Computed values

crystal  space group  case  theory  remark  result  experiment
calcium silicon nitride (CaSiN$_{2}$)  I-42d  -  LDA  -  calculated E$_{g}$ (direct) 4.044 eV  CaSiN2 (orthorhombic, Pbca): optical gap 4.16 eV (powder, diffuse reflection spectrum)
1T-TiS2  P-3m1  -  GFN1-xTB (tight binding)  doubtful: it relaxed to a cell whose proportions differ from the given one's by over 8%  density of states within about 0.2 eV of the Fermi energy 1.670 states/eV per atom; average Fermi velocity 0.493 10⁵ m/s  -
Ni4LiCu  P2/m  -  PET-OMat-S (machine-learned potential)  -  maximum zone-centre phonon frequency ω$_{max}$ of the modelled cell 506.0 cm^-1; E$_{mix}$ (ref. Ni$_{2}$Cu and Ni$_{2}$Li, both P-3m1) -25.64 meV per atom  -
Zr$_{4}$Si$_{2}$CN  P-3m1  -  PBEsol  -  mean atomic volume 15.4 Å^3/atom  -
CsLiGeF$_{6}$  P312  (0001) plane strained biaxially by +1.5%  HSE06  -  cell parameter a 5.308 angstrom; c 6.452 angstrom; density 3.444 g cm⁻³; ⟨d$_{NN}$⟩ 1.972 angstrom; shortest center-to-vertex distance in the F coordination polyhedron 1.808 angstrom; maximum first-shell bond length around fluorine 1.808 angstrom  -
Ge3N4  P31c  +2.4% uniaxial strain along [11-20]  r2SCAN  doubtful: two programs disagree under PBEsol  E$_{strain}$ 5.675 meV per atom  -
TiVSn$_{2}$O$_{8}$  Immm  -  r2SCAN+D3(BJ)-ATM  -  highest spin magnetic moment among all atomic sites 0.874 μ_B  -
As$_{3}$BN$_{4}$  P-43m  -  sX-LDA  -  calculated band-gap energy 0.00 eV  -
fcc palladium  -  [111] axis strained by +1.6%, remaining dimensions unchanged  r2SCAN  -  density of states within about 0.2 eV of the Fermi energy 2.172 states/eV per atom; average Fermi velocity 2.894 10⁵ m/s; orientationally averaged unscreened plasma frequency 7.244 eV; ab-plane unscreened plasma frequency 7.352 eV; Drude plasma energy ħω_p along the c axis 7.022 eV; ρ × λ (directional average) 4.505 10⁻¹⁶ Ω m²  unstrained Pd (Fm-3m): plasma energy 6.5 eV (crystalline, Drude range up to 0.16 eV, damping 0.16 eV, optical), plasma energy 5.67 eV (from infrared Drude fit, optical)
thortveitite (Sc2Si2O7)  C2/m  +1% uniaxial strain along [001], other dimensions held  PBEsol  -  lowest zone-centre optic mode frequency (negative when imaginary) 137.7 cm^-1; ⟨ε$_{∞}$⟩ 3.598; directionally averaged long-wavelength refractive index 1.897  unstrained Sc2Si2O7 (thortveitite, C2/m): refractive index 1.756 (single crystal, at 589 nm, least principal value)
TiPd$_{2}$  I4/mmm  under uniaxial strain of +1% in the [100] direction  r2SCAN  -  density of states within about 0.2 eV of the Fermi energy 0.601 states/eV per atom; average Fermi velocity 3.440 10⁵ m/s; longitudinal stress in uniaxial tension (+) or compression (−) -2.376 GPa  -
IrCu  P4/nmm  -  PBEsol  -  elastic stiffness c13 199.6 GPa; elastic stiffness c33 263.8 GPa; elastic stiffness c44 150.9 GPa; orientationally averaged unscreened plasma frequency 4.896 eV; ab-plane unscreened plasma frequency 4.811 eV; Drude plasma energy ħω_p along the c axis 5.060 eV  -
NbWV2Ge2  P4mm  -  PET-MAD-S 1.6 (machine-learned potential)  doubtful: the cell is unstable against strain in DFT  bulk modulus 193 GPa  -
AuNiS$_{2}$  R-3m  -  HSE06  without LO-TO splitting  highest-frequency Γ mode without LO–TO splitting 418 cm^-1  -
TiMo$_{6}$  R-3m  -  HSE06  -  mean atomic volume 15.4 Å^3/atom  -
BaNiIn  P-6m2  -  PET-OMat-S (machine-learned potential)  -  Voigt–Reuss–Hill shear modulus 6.00 GPa; E$_{Hill}$ 17.08 GPa; elastic stiffness c11 54.73 GPa; elastic stiffness c12 52.47 GPa; elastic stiffness c13 20.85 GPa; elastic stiffness c33 46.74 GPa  -
SbS  P-3m1  +2.25% [11-20]/[0001] shear strain  r2SCAN+D3(BJ)  -  ⟨d$_{NN}$⟩ 2.728 angstrom; shortest center-to-vertex distance in the Sb coordination polyhedron 2.663 angstrom; maximum first-shell bond length around antimony 2.902 angstrom  -
Ga3AlN2P2  Cmm2  -  PET-OMAD-S (machine-learned potential)  -  E$_{form}$ -0.41 eV/atom  -
CdHg2Zn2Se5  R3m  -  HISS+SOC  -  mean atomic volume 26.1 Å^3/atom  -
Ag2ZnTiS4  I-4  -  SevenNet-0 (machine-learned potential)  -  elastic stiffness c44 18.03 GPa; VRH Poisson's ratio 0.375; isotropic aggregate V$_{P}$ 4.016 km s⁻¹; polycrystalline transverse sound velocity 1.794 km s⁻¹; Debye temperature Θ$_{D}$ from the average sound velocity 213.8 K  -
PtPdAgMg  Pmmm  -  LDA+SOC  -  density of states within about 0.2 eV of the Fermi energy 0.428 states/eV per atom; average Fermi velocity 6.057 10⁵ m/s  -
CoC$_{2}$N$_{2}$S$_{2}$  C2/m  -  rVV10  doubtful  mean atomic volume 15.3 Å^3/atom  volume 16.55 Å³/atom (2 K, diffraction)
AlNbO4  P2/c  -  r2SCAN+D3(BJ)  -  lowest zone-centre optic mode frequency (negative when imaginary) 157.8 cm^-1; ⟨ε$_{∞}$⟩ 4.640; directionally averaged long-wavelength refractive index 2.154  -
InGa$_{5}$As$_{6}$  P3m1  lattice parameters set to InGa$_{5}$P$_{6}$ values  MACE-MPA-0+D3(BJ) (machine-learned potential)  -  lowest zone-centre optic mode frequency (negative when imaginary) 27.90 cm^-1  -
KBaTi$_{2}$O$_{6}$  Fm-3m  -  PET-OMat-S (machine-learned potential)  without LO-TO splitting  highest-frequency Γ mode without LO–TO splitting 715 cm^-1  -
GaIn$_{4}$P$_{2}$As$_{3}$  Imm2  -  PET-MAD-S 1.6 (machine-learned potential)  -  lowest zone-centre optic mode frequency (negative when imaginary) 46.21 cm^-1  -
Ni3PdTl8  Pm-3m  -  PBEsol  doubtful  density of states within about 0.4 eV of the Fermi energy 0.526 states/eV per atom  -
GeSiO4  Cmmm  -  vdW-DF2  -  calculated band-gap energy 2.01 eV  -
Cs$_{2}$KInCl$_{6}$  R-3  -  HSE06  -  maximum zone-centre phonon frequency ω$_{max}$ of the modelled cell 279.7 cm^-1  -
Fr$_{2}$MoAgI$_{6}$  Fm-3m  -  PBEsol  -  highest spin magnetic moment among all atomic sites 2.371 μ_B  -
SrMg$_{3}$O$_{4}$  Cmmm  -  PET-OMAD-S (machine-learned potential)  without LO-TO splitting  highest-frequency Γ mode without LO–TO splitting 574 cm^-1  -
HIrS$_{2}$  P3m1  -  TASK  -  directional harmonic mean hole mass ⟨1/m$_{h}$*⟩⁻¹ 0.873 m0  -